First-principles data

Q: What does r2SCAN+U give for Li2MgF4 (space group Imma)?
A: The crystallographic density D_x is 2.71 g/cc.

Q: What does vdW-DF3-opt2 give for InSe (space group I-4)?
A: The crystallographic density D_x is 5.76 g/cc and the formation energy ΔE_cp relative to the most competing phases is 76 meV atom⁻¹.
As measured, InSe (phase not stated) has a density of 5.55 g/cm³.

Q: What does r2SCAN+U give for CrVO4 (space group Pnma)?
A: The crystallographic density D_x is 4.01 g/cc and the formation energy ΔE_cp relative to the most competing phases is -1 meV atom⁻¹.

Q: What does r2SCAN+rVV10 give for VFeSb (space group F-43m) (no spin)?
A: The calculated VBM–CBM gap is 0.60 eV.

Task: estimate the HSE06 result for LiAlSnSe4 (space group I-4).
Answer: calculated VBM–CBM gap 2.83 eV

Task: estimate the an optimally tuned hybrid with spin-orbit coupling result for AuAlTe2 (space group Ibam).
Answer: calculated VBM–CBM gap 1.61 eV

Task: estimate the G0W0 from r2SCAN result for CsTaF6 (space group R-3).
Answer: lowest direct r2SCAN+G0W0 bandgap 11.29 eV and lowest direct bandgap relative to the fundamental bandgap (one-shot GW from r2SCAN) 0.02 eV

Task: estimate the PET-MAD corrected by r2SCAN, by classical dynamics at 300 K result for Mg2B2O5 (space group P-1).
Answer: coefficient of linear thermal expansion (CLTE) at 300 K from MD simulations using a DFT-corrected machine-learning potential 11.9 ppm/°C

Q: What does r2SCAN give for Tl2BI6 (space group I-42m)?
A: The formation energy is -0.37 eV/atom.

Q: What does HSE06 give for PbZnF6 (space group R-3)?
A: The calculated VBM–CBM gap is 4.27 eV.

Task: estimate the r2SCAN result for C14 TiCr2.
Answer: net magnetic moment μ 0.00 μB/atom

Q: What does r2SCAN+U give for MnScTiO4 (space group C2/c)?
A: The volume is 12.0 Å³ per atom.

Q: What does PBE give for Ba2Cu3O4Br2 (space group I4/mmm)?
A: The volume is 21.4 Å³ per atom.
Experimentally, it has a volume of 20.31 Å³/atom (diffraction).

Task: estimate the r2SCAN+U+rVV10 result for NiPdCl4 (space group P21/m).
Answer: net magnetic moment μ 0.00 μB/atom

Q: What does r2SCAN give for KFe2P2 (space group I4/mmm)?
A: The formation energy is -0.48 eV/atom.

Task: estimate the r2SCAN+U result for SrCrCl4 (space group I4/mcm).
Answer: net magnetic moment μ 0.00 μB/atom